AuBiOSe [P4/nmm] by rVV10 → V/N 20.0 A^3/atom
ZrC$_2$ [P6/mmm] by DFT (LDA) → V/N 9.0 A^3/atom
BaCaN$_4$ [C2], (001)-plane biaxial strain: -1% by DFT (r2SCAN) → V/N 15.4 A^3/atom
AuMg2AlTe4 [I-42m], at 1.5 GPa by rev-vdW-DF2 → V/N 30.9 A^3/atom
NbNiB [P-62m] by DFT (r2SCAN) → V/N 11.0 A^3/atom; vs measured: NbNiB (Cmcm): volume 11.41 Å³/atom (diffraction)
Br6GeScTl [P312] by PET-MAD-S 1.6 (machine-learned potential) → V/N 35.2 A^3/atom
ZnO2 [Pa-3], +1% biaxial strain in the (001) plane by DFT (r2SCAN) → V/N 9.7 A^3/atom
HfZrPd$_4$ [Cmmm] by WC → V/N 16.6 A^3/atom
Ca$_3$CdO$_4$ [Pmmm], (001)-plane biaxial strain: -0.5% by DFT (PBEsol) → V/N 13.2 A^3/atom
Ti$_4$AsSbBi$_2$ [P2/m] by DFT (LDA) → V/N 20.3 A^3/atom
GaAl$_2$P$_2$As [I-4m2], uniaxial strain ε = +1.5% along [110] by DFT (PBEsol) → V/N 21.2 A^3/atom
rutile (TiO$_2$), under 2.5 GPa by hybrid DFT (HSE06) → V/N 10.2 A^3/atom; vs measured: TiO2 (P42/mnm) at ambient pressure: volume 10.39 Å³/atom (300 K, diffraction)
InGaZnO4 [R3m], at 10 GPa by PET-OMAD-S (machine-learned potential) → V/N 11.1 A^3/atom
cubic antiperovskite Ca$_3$SnO, (110)-plane biaxial strain: +1.5% by r2SCAN+D3(BJ) → V/N 22.5 A^3/atom; vs measured: unstrained Ca3SnO (Pm-3m): volume 22.59 Å³/atom (diffraction)
SrSnF$_6$ [P312] by DFT (PBEsol) → V/N 17.3 A^3/atom
K$_4$Pb$_2$S$_2$TeSe [Pm] by PET-OMAD-S (machine-learned potential) → V/N 37.0 A^3/atom
CsCa$_4$As$_3$ [P4/mmm] by DFT (PBEsol) → V/N 35.0 A^3/atom
MnNi$_3$S$_4$ [P-43m] by r2SCAN+rVV10 → V/N 16.4 A^3/atom
HfNiBi [F-43m], (110)-plane biaxial strain: +3% by DFT (PBEsol) → V/N 20.2 A^3/atom
Y$_2$ZnC [P6$_3$/mmc] by PET-OMat-S (machine-learned potential) → V/N 21.3 A^3/atom
Sn$_3$Si [Pmma] by hybrid DFT (HSE06) → V/N 30.9 A^3/atom
wurtzite ZnS, uniaxial strain ε = +2.4% along [11-20] by DFT (PBEsol) → V/N 19.4 A^3/atom; vs measured: unstrained ZnS (P63mc): volume 19.81 Å³/atom (diffraction)
HfPdGa [P-6m2] by DFT (PBEsol) → V/N 16.6 A^3/atom; vs measured: HfPdGa (P-62c): volume 16.99 Å³/atom (293 K, diffraction)
MnInSn [I4mm] by DFT (PBEsol) → V/N 20.4 A^3/atom
InB$_4$P$_4$Sb [I-4] by PET-OMAD-S (machine-learned potential) → V/N 14.8 A^3/atom
Mg4CuAg3Sb4 [P-43m] by DFT (PBEsol) → V/N 21.8 A^3/atom
Al3NPAs [Imm2] by revTPSS → V/N 17.1 A^3/atom
W$_5$Ru$_3$ [P-4m2] by HISS → V/N 14.9 A^3/atom
Ta$_7$Mo [Cmmm], (010)-plane biaxial strain: -0.8% by hybrid DFT (HSE06) → V/N 17.6 A^3/atom
KAg$_2$PS$_4$ [I-42m] by optPBE-vdW → V/N 23.3 A^3/atom; vs measured: volume 22.56 Å³/atom (diffraction)
TaWSe$_3$Te [P3m1] by r2SCAN+D3(BJ) → V/N 22.5 A^3/atom
ScAgCuIn [F-43m], (001)-plane biaxial strain: -1% by DFT (r2SCAN) → V/N 17.6 A^3/atom